{"compound": "NaCuInGaO4", "space_group": "P3m1", "method": "SevenNet-0 (machine-learned potential)", "softest optical mode frequency at q = 0 (negative if unstable) [1/cm]": -113.6}
{"compound": "Pb2SbNbO6", "space_group": "Pmm2", "method": "r2SCAN+rVV10", "remark": "doubtful: it includes the strain energy of another functional's geometry", "ΔHf [eV atom⁻¹]": -1.80}
{"compound": "Co3O2F4", "space_group": "Pmn21", "method": "RPBE", "remark": "not the ground state", "magnetic moment per atom [μ_B/atom]": 0.78}
{"compound": "Si", "space_group": "I4/mmm", "system": "started as Immm", "experimental value": "Si (Fd-3m): volume = 20.02 Å³/atom (diffraction)", "method": "DFT (LDA)", "cell volume per atom [Å³ per atom]": 14.0}
{"compound": "In2ScAlO4", "space_group": "P-3m1", "method": "revPBE", "softest optical mode frequency at q = 0 (negative if unstable) [1/cm]": 34.02}
{"compound": "SnHfS2Se2", "system": "sheet, on the lattice of SnGeS2Se2", "method": "DFT-PBEsol", "mean distance to the closest neighbouring atom [Å]": 2.551, "thickness excluding van der Waals radii [Å]": 3.173, "average distance from the Hf site to its 6 nearest neighbors [Å]": 2.590}
{"compound": "ZrCd2", "space_group": "I4/mmm", "system": "-1.5% biaxial strain in the (001) plane", "method": "DFT-PBE", "softest optical mode frequency at q = 0 (negative if unstable) [1/cm]": 84.50}
{"compound": "sylvanite AuAgTe4", "system": "-3% biaxial strain in the (100) plane", "experimental value": "AuAgTe4 (P2/c): b = 4.478 Å (X-ray structure refinement, on the paper's own axes); unstrained AuAgTe4 (sylvanite, P2/c): density = 8.16 g/cm³", "method": "DFT-PBEsol", "a-axis lattice constant [Å]": 8.980, "cell length b [Å]": 4.235, "c lattice constant [Å]": 9.802, "crystal density [g cm⁻³]": 8.727, "mean distance to the closest neighbouring atom [Å]": 2.707, "minimum first-shell distance around Ag [Å]": 2.736}
{"compound": "Zr8C3N5", "space_group": "C2/m", "system": "C2/m order with 29% unlike pairs", "method": "r2SCAN+rVV10", "density of states N(E) averaged over approximately EF ± 0.4 eV [states/eV per atom]": 0.267, "energy relative to the ordered Cm structure [meV per atom]": 10.98}
{"compound": "Ti2Fe4SnC", "space_group": "P4/mmm", "method": "DFT-PBE", "softest optical mode frequency at q = 0 (negative if unstable) [1/cm]": -294.6}
{"compound": "Sr2CaF6", "space_group": "Immm", "system": "+1.2% biaxial strain in the (001) plane", "method": "DFT-PBE", "theoretical smallest direct gap [eV]": 7.128}
{"compound": "ordered MoS1.5Se0.5", "space_group": "Pm", "method": "PBE+D3(BJ)", "average distance from the Mo site to its 6 nearest neighbors [Å]": 2.432}